crystal	symmetry	system	observed	theory	remark	formation energy [eV/atom]
rhombohedral Bi2Se3	R-3m	-	formation enthalpy -33.9 kcal/mol (298 K, vapour pressure)	revPBE	it relaxed far from the starting structure	-0.4
half-Heusler LaPdBi	-	-	-	vdW-DF-cx	-	-1.0
Eu3In2P4	Pnnm, No. 58	-	-	LAK	-	-1.0
monazite-type cerium phosphate	-	-	formation enthalpy -1964 kJ/mol, or -3.392 eV/atom (powder, 298 K, oxide melt solution calorimetry)	r²SCAN+U	-	-3.4
cobalt carbonate	R-3c, No. 167	-	formation enthalpy -723 kJ/mol, or -1.5 eV/atom	revPBE+D3	D3 may have made this false	-1.1
Hf3Si2	P4/mbm	on the r2SCAN structure	-	RPA	-	-0.7
Th3Si2	P4/mbm, No. 127	-	formation enthalpy -279.6 kJ/mol (298 K)	MS2	-	-0.6
rutile CrO2	P42/mnm	-	formation enthalpy -582 kJ/mol (298 K)	r²SCANh	-	-2.1
tellurium tetrachloride	C2/c, No. 15	-	formation enthalpy -77.4 kcal/mol (298 K)	BEEF-vdW	-	-0.8
beryllium aluminate	Pnma, No. 62	based on the r2SCAN crystal structure	formation enthalpy -2280 kJ/mol (298 K)	RPA	-	-3.3
hexagonal gallium(II) sulfide	-	-	formation enthalpy -210 kJ/mol, or -1.09 eV/atom (298 K, thermochemical tables)	revTPSS	it relaxed far from the starting structure	-0.6
palladium thiophosphate	P-3m1, No. 164	-	-	DFT (r2SCAN)	-	-0.4